When Pb3SSe2 [P-3m1] (ε_biax = +1.5% in the (0001) plane, all other strains zero) is calculated with PBEsol, the lowest optical phonon at the zone centre (negative if imaginary) is 27.51 cm⁻¹. When Sc2CoGa [P4/mmm] is calculated with r2SCAN, the volume is 17.3 Å³ per atom. We ran PBEsol on InBr [Pm-3m] and found that its computed smallest direct gap is 0.630 eV. As measured, InBr (Cmcm) has a smallest direct gap of 2.33 eV (2 K, polarised reflection). We ran optB86b-vdW on CrAl8 [I4/mmm] and found that its computed band gap is 0.00 eV. When RuAg2Cu3 [P3m1] ((0001) plane strained biaxially by +2.4%) is calculated with vdW-DF-C09 (remark: doubtful), the magnetic moment is 0.10 μB per atom. We ran OFR2 on CaMoF6 [Fm-3m] and found that its volume is 18.4 Å³ per atom. We ran PBEsol on Sr2Ni6Sn [C2/m] (under uniaxial strain of +1% in the [100] direction, other dimensions fixed) and found that its density of states within about 0.2 eV of the Fermi level is 0.896 states/eV per atom, its energy relative to the unstrained cell is 0.727 meV/atom and its uniaxial stress, positive in tension is 1.268 GPa. We ran GFN1-xTB (tight binding) on Ge3Si3C4 [R3m] (at 4 GPa) (remark: doubtful: it relaxed to a cell whose proportions differ from the given one's by over 8%) and found that its volume is 13.8 Å³ per atom.